{"compound": "BaTiS₃", "space_group": "Amm2", "lab value": "BaTiS3 (quasi-1D hexagonal, P63cm): band gap 0.35 eV (polarised infrared transmission)", "method": "DFT (LDA)", "calculated band-gap energy [eV]": 0.00}
{"compound": "MgCdZn₂O₄", "space_group": "P1", "system": "P1-type order, 60% pairs of dissimilar atoms", "method": "HSE06@PBE", "calculated band-gap energy [eV]": 2.43}
{"compound": "Ni₃Sn", "space_group": "Pmmn", "lab value": "Ni3Sn (P63/mmc): band gap 0 eV (metallic, no gap)", "method": "DFT (LDA)", "calculated band-gap energy [eV]": 0.00}
{"compound": "Cr₂OSI₂", "space_group": "Pmm2", "system": "P = 2 GPa", "method": "B3LYP", "calculated band-gap energy [eV]": 1.89}